Computed values

GdFe2B2(100) slab [I4/mmm], film thickness 3.6 Å
functional: HSE06
density of states N(E) averaged over approximately EF ± 0.2 eV: 0.388 states/eV per atom
spin polarization P close to the Fermi level: 35.84 %
highest spin moment of any atom: 6.996 μB

CsCl-type PdIn, Sn atom occupying a Pd lattice site (SnPd), 1/16 substitution
functional: MS-B86bl
density of states N(E) averaged over approximately EF ± 0.4 eV: 0.331 states/eV per atom

AgCuNiSn [Ama2], Au substituting for Cu, 1 in 8
functional: PBEsol
energy of substitution: 0.07 eV

In2GaAs3 [Pm], S atom occupying an As lattice site (SAs) (site 3 of 6), 1/12 substitution
functional: LDA
remark: doubtful: it includes the strain energy of another functional's geometry
energy of substitution: -0.31 eV

Rb2NiS2 [Immm]
functional: LDA
remark: doubtful: it includes the strain energy of another functional's geometry
ΔHf: -0.92 eV atom⁻¹

alpha-germanium monosulfide, Si atom occupying a S lattice site (SiS), with 25% silicon
functional: r2SCAN
calculated HOMO-LUMO energy gap ΔEHL: 0.000 eV

VMo [Pm-3m], Hf atom occupying a vanadium lattice site (Hf_V), 1/16 substitution
functional: TM
energy of substitution: 0.80 eV

PtAg3(11-20) slab [R-3m], film thickness 7.0 Å
functional: r2SCAN
remark: doubtful
density of states N(E) averaged over approximately EF ± 0.2 eV: 0.402 states/eV per atom

Zr4SnC2Sb [P-6m2], (11-20) surface, 6.7 Å film
functional: HSE06
remark: doubtful: it includes the strain energy of another functional's geometry
specific surface energy: 1.89 J/m^2

LaSc5Al4 [P4/mmm]
functional: PBEsol
density of states N(E) averaged over approximately EF ± 0.2 eV: 0.589 states/eV per atom
isotropic shear modulus μ (Hill approximation): 40.64 GPa
VRH-averaged elastic modulus E: 100.7 GPa
elastic stiffness constant C11: 94.49 GPa
elastic stiffness constant C12: 45.04 GPa
elastic stiffness constant C13: 54.94 GPa

magnesium orthogermanate [Imma], Ti atom occupying a Ge lattice site (TiGe), 1/4 substitution
functional: HISS
calculated maximum gap around the Fermi energy: 5.630 eV
calculated HOMO-LUMO energy gap ΔEHL: 5.630 eV
observed: Mg2GeO4 (spinel, Fd-3m): optical gap 5.1 eV (film, spectroscopic ellipsometry)

WTi2SnS8 [C2/m], neutral W interstitial (W_i), 36 atoms per supercell, pure elements as reference
functional: MS0
remark: doubtful: it includes the strain energy of another functional's geometry
formation enthalpy: 1.51 eV

MnFeAl12 [Amm2], neutral H in an interstitial position (H_i), 28 atoms per supercell, pure elements as reference
functional: HSE06
remark: doubtful: it includes the strain energy of another functional's geometry
formation enthalpy: 0.39 eV

Ag8P [I4/mmm]
functional: PBEsol
density of states N(E) averaged over approximately EF ± 0.2 eV: 0.274 states/eV per atom
isotropic shear modulus μ (Hill approximation): 28.38 GPa
VRH-averaged elastic modulus E: 78.87 GPa
elastic stiffness constant C11: 172.0 GPa
elastic stiffness constant C12: 80.71 GPa
elastic stiffness constant C13: 107.0 GPa

LaTlI [P-3m1]
functional: rVV10
hole effective mass (harmonic mean over directions): 0.469 m0
isotropic shear modulus μ (Hill approximation): 13.14 GPa
VRH-averaged elastic modulus E: 33.87 GPa
elastic stiffness constant C11: 58.77 GPa
elastic stiffness constant C12: 21.03 GPa

Ti2Nb2In, (010) slab, thickness: approx. 11 Å, indexing: ordered cell, substitution: Ga for outermost In
functional: PBEsol
calculated Eg: 0.00 eV

Li5HF4 [R-3m], Zn atom occupying a Li lattice site (ZnLi) (site 2 of 3), 1/20 substitution
functional: N12
remark: doubtful: it includes the strain energy of another functional's geometry
energy of substitution: 3.81 eV

Be2Ge2PSbAs2 [C2]
functional: MACE-MPA-0+D3(BJ) (machine-learned potential)
mean atomic volume: 20.0 A^3/atom

Sr2ZrTaO6 [P-1], In atom occupying a Ta lattice site (InTa), 1/4 substitution
functional: PBEsol
density of states N(E) averaged over approximately EF ± 0.4 eV: 0.157 states/eV per atom

BaLa3(10-10) slab [R-3m], film thickness 10.8 Å
functional: PBEsol
electron work function: 2.74 eV

ScCuGa2 [P4/mmm], W substituting for Sc, 1 in 8
functional: PBEsol
density of states N(E) averaged over approximately EF ± 0.4 eV: 0.443 states/eV per atom

SrCa2Te3(001) slab [Immm], film thickness 20.4 Å
functional: HSE12+SOC
calculated minimum vertical band gap: 2.215 eV

Ta2RuN3(10-10) slab [P-62m], film thickness 13.3 Å
functional: WC
density of states N(E) averaged over approximately EF ± 0.2 eV: 0.637 states/eV per atom

IrGa2 [P-62m]
functional: PBEsol
remark: without LO-TO splitting
highest optical phonon frequency at Γ: 258 cm⁻¹

A15 V3Pd
functional: AM05
density of states N(E) averaged over approximately EF ± 0.4 eV: 1.369 states/eV per atom

graphite (C) [P63/mmc], Co substituting for C (site 1 of 2), 2.08% Co
functional: rev-vdW-DF2
remark: doubtful: the moment doesn't fit the electron count, so bands are partly filled on this k-mesh
reflectance at 589 nm: 31.35 %
n(589 nm): 2.763
extinction coefficient k at 589 nm: 1.392
n(193 nm): 0.768
extinction coefficient k at 193 nm: 0.683

germanium phosphide [R3m]
functional: r²SCAN+D3(BJ)
mean atomic volume: 21.8 A^3/atom
observed: GeP (C2/m): volume 20.75 Å³/atom (90 K, diffraction)

barium metaniobate [C2/m]
functional: LDA
remark: doubtful: it includes the strain energy of another functional's geometry
ΔHf: -3.07 eV atom⁻¹

orthorhombic perovskite calcium zirconate(001) slab, film thickness 8.3 Å
functional: r²SCAN+rVV10
specific surface energy: 1.54 J/m^2

SmMnSi(100) slab [P4/nmm], film thickness 5.9 Å
functional: PBEsol+SOC
net magnetic moment μ: 2.61 μ_B/atom

Ru2Pt2NiAl5 [P4/mmm], (110) surface, 4.3 Å film
functional: optPBE-vdW
electron work function: 4.99 eV

MgAg2Cu(100) slab [I4/mmm], film thickness 8.0 Å
functional: TM
electron work function: 4.10 eV